DFT results

L10 NiCu (P4/mmm), (110) slab, 3.5 Å thick film by DFT (PBEsol) => average distance from each atom to its closest neighbor 2.389 Å, height difference between the highest and lowest nuclei in the film 1.769 Å, closest atom–atom distance 2.346 Å
2H-WTe2, P_Te defect, 25% P-doped by rev-vdW-DF2 => unit-cell edge length a 3.484 Å, cell length c 13.45 Å, average nearest-neighbor distance at the 3-coordinate dopant site 2.423 Å, relative change in mean atomic volume -7.543 %
ordered Hf0.5Zr0.5O2 (P2_1/m), (010) slab, 3.6 Å thick film by DFT (PBEsol) => calculated Eg 3.6 eV
Zr2NiP (P21/m), (010) surface, 5.5 Å film by DFT-LDA => workfunction 3.8 eV
Al1 Ni2 Sb1 Ti2 (R3m), Ni_Ti^{×} defect (site 2 of 2), 24-atom supercell, referenced to the pure elements by DFT (PBEsol) => formation energy E_f 2.6 eV
ordered GeS0.5Te0.5 (Pm), P_S defect, 25% P-doped by DFT (PBEsol) => unit-cell edge length a 4.157 Å, lattice parameter b 3.875 Å, cell length c 5.826 Å, average nearest-neighbor distance at the 3-coordinate dopant site 2.467 Å, relative change in mean atomic volume -2.004 %
B20 NiSi by MACE-MPA-0 (machine-learned potential) => volume 11 Å³/atom; vs expt.: NiSi (Pnma): volume 12.15 Å³/atom (diffraction)
Ba1 In1 O6 Sr1 Ta1 (I4/mmm) by DFT (PBE) => volume 15 Å³/atom
Co1 Fe1 Mn1 (Fmm2) by DFT (PBE) => magnetization M 1.8 μB/atom
InGa2P2Sb (P3m1), (11-20) surface, 6.1 Å film by DFT (PBEsol) => average distance from each atom to its closest neighbor 2.447 Å, height difference between the highest and lowest nuclei in the film 5.242 Å, closest atom–atom distance 2.332 Å
SrCaC2O6 (Pmc21) by DFT (PBEsol) => mh* (harmonic average over directions) 3.859 m0
Lu2 Nb1 O8 Ta1 (P2) by r2SCAN meta-GGA => volume 12 Å³/atom
rhombohedral NiS, (11-20) slab, 4.7 Å thick film by r2SCAN meta-GGA => mean density of states in a window of roughly ±0.2 eV centred on EF 0.653 states/eV per atom
TaAl12 (Im-3), (001) surface, 11.5 Å film by DFT (PBE) => mean density of states in a window of roughly ±0.2 eV centred on EF 0.424 states/eV per atom
Mg2Zn, (001) film, about 10 Å thick ({0001} on the underlying hexagonal axes), with In for the outermost Mg by DFT-LDA (remark: doubtful) => mean density of states in a window of roughly ±0.2 eV centred on EF 0.415 states/eV per atom
Mg1 O1 (Fm-3m), (110) slab, 14.9 Å thick film by DFT-LDA => valence band maximum below the vacuum level 5.0 eV; vs expt.: Mg1 O1 (Fm-3m): ionisation energy 6.7 eV (MIES)